Poisson's ratio, by material and method

rock-salt RbI (Fm-3m). Experiment gives 0.31 (polycrystal, 298 K). Calculations give 0.286 with DFT (r2SCAN), 0.28 with hybrid DFT (HSE06) and 0.279 with PBE0.

moissanite-6H (SiC). Measurements give 0.17 (6H). Calculations give 0.165 with hybrid DFT (HSE06), 0.171 with DFT (PBEsol) and 0.157 with DFT (r2SCAN).

gamma′-Ni3Al. In the lab it is 0.305 (polycrystal, 298 K), 0.3 (L1_2) and 0.308 (γ', polycrystalline average). Calculations give 0.284 with DFT (r2SCAN), 0.295 with DFT (PBE) and 0.297 with DFT (PBEsol).

C40 CrSi2. Experiment gives 0.18 and 0.16 (single crystal). Calculations give 0.187 with DFT (PBEsol), 0.184 with DFT (PBE) and 0.183 with DFT (r2SCAN).

NbBe12 (I4/mmm). Experiment gives 0.291 (D2b, highly anisotropic compound). Calculations give 0.1 with DFT (r2SCAN).

L12 ScAl3 (Pm-3m). Experiment gives 0.22 (L1_2, 298 K) and 0.201. Calculations give 0.185 with DFT (PBE), 0.17 with DFT (r2SCAN) and 0.172 with hybrid DFT (HSE06).

Cr2AlC MAX phase (P63/mmc). Experiment gives 0.2. Calculations give 0.183 with DFT (r2SCAN), 0.201 with hybrid DFT (HSE06) and 0.208 with DFT (PBEsol).

hcp Ti. Experiment gives 0.35 (298 K). Calculations give 0.324 with DFT (PBE), 0.345 with DFT (LDA) and 0.332 with DFT (PBEsol).